Calculated properties

Compound	Space group	Case	Method	Remark	Result	lab value
cubic MnNi6Al (100) surface	Fm-3m, #225	-	DFT (r2SCAN)	-	surface energy γ 2.44 J m-2	-
orthorhombic holmium sesquisulfide (Ho2S3)	Pnma, #62	light: sun, lifetime: 1, gap: HSE06, bands: semilocal, shift: 0.33	AMSET (on r2SCAN's bands)	with an input set by hand	electron drift mobility in the PV cell 69.1 cm2/V·s; μ_h in the photovoltaic cell 28.7 cm2/V·s	-
spinel cadmium chromium selenide	-	-	DFT (r2SCAN)	-	volume per atom 22.6 A^3/atom	volume = 22.07 Å³/atom (diffraction)
hexagonal Ta2MnFe3	P6_3/mmc, #194	-	DFT (r2SCAN)	-	volume per atom 13.5 A^3/atom	-
P2Cl4	P21/c	-	DD-RSH-CAM	-	computed electronic band gap 4.05 eV	-
rhombohedral Cd4ZnSe5	R3m, #160	-	HSE06+D3	-	magnetization M 0.00 μB per atom	-
orthorhombic Ce3Rh2Ga2	Pbcm, #57	-	DFT (r2SCAN)	-	density 8.13 g/cm3; formation energy ΔE_cp relative to the most competing phases 25 meV/atom; cohesion energy 4.86 eV/atom; D(E_F) 1.06 per eV per atom	-
tetragonal NaLiZnTe2	I-4m2, #119	-	r2SCAN+rVV10	-	density 4.45 g/cm3; formation energy ΔE_cp relative to the most competing phases 72 meV/atom; cohesion energy 2.73 eV/atom	-
rhombohedral Ti3C2H	R3m, #160	-	DFT (r2SCAN)	-	heat of formation -0.88 eV/atom	-
NbBO4	I41/amd	-	DFT (r2SCAN)	-	density 5.23 g/cm3; formation energy ΔE_cp relative to the most competing phases -53 meV/atom; cohesion energy 6.80 eV/atom	density = 5.27 g/cm³ (zircon type, X-ray density)
rhombohedral Fe5Ge2 (0001) surface	R-3m, #166	-	r2SCAN+rVV10	-	surface energy γ 1.82 J m-2	-
monoclinic vanadium(III) oxide	-	-	r2SCANh	-	maximum on-site magnetic moment 1.45 μ_B; magnetisation μ_0M 0.00 T	ordered moment = 1.2 μB (monoclinic, for V, antiferromagnetic phase)
orthorhombic TlTaS3	Pnma, #62	-	AMSET (on r2SCAN's bands)	-	electron drift mobility in the PV cell 10.8 cm2/V·s; μ_h in the photovoltaic cell 8.0 cm2/V·s	-
LaFe12B6	R-3m	-	DFT (r2SCAN)	-	volume per atom 10.7 A^3/atom	-
triclinic CuPtF6	P-1, #2	-	r2SCAN+U	-	density 6.39 g/cm3; formation energy ΔE_cp relative to the most competing phases -66 meV/atom	-
hexagonal Ni2Mo3O8	P6_3mc, #186	-	hybrid DFT (HSE06)	-	maximum on-site magnetic moment 1.71 μ_B; magnetisation μ_0M 0.00 T; energy of the lowest non-ferromagnetic order relative to the ferromagnetic state -266 meV per magnetic atom	ordered moment = 1.1 μB (hexagonal, polar honeycomb M2Mo3O8 type, single crystal, for Ni, 2 K, single-crystal neutron diffraction)
MnRh	Pm-3m	-	DFT (r2SCAN)	-	heat of formation -0.42 eV/atom	-
orthorhombic BaAg3Al2	Cmcm, #63	-	DFT (r2SCAN)	-	computed electronic band gap 0.00 eV	-
tetragonal Ti4MoN4	I4/m, #87	-	PBEsol+DMFT at 600 K, paramagnetic	-	DMFT instantaneous local magnetic moment 1.703 μ_B; DMFT local moment m_loc on long timescales 0.10 μ_B; E_g (DMFT, paramagnetic) 0.0 eV	-
La4Ge3	I-43d	-	r2SCAN+rVV10	-	magnetization M 0.00 μB per atom	-
tetragonal gadolinium oxytelluride (Gd2O2Te)	I4/mmm, #139	-	DFT (r2SCAN)	-	density 7.95 g/cm3; formation energy ΔE_cp relative to the most competing phases -146 meV/atom; cohesion energy 6.39 eV/atom	-
orthorhombic Rb2ZnH4	Pnma, #62	-	DFT (r2SCAN)	-	bulk elastic modulus 17 GPa	-
monoclinic Ba3Ge4P6	P2_1/m, #11	-	DFT (r2SCAN)	-	rigidity modulus 29 GPa; Young's modulus (Y) 73.8 GPa	-
tetragonal Sr2Cu2CoO2S2	I4/mmm, #139	-	hybrid DFT (HSE06)	-	computed electronic band gap 2.64 eV	-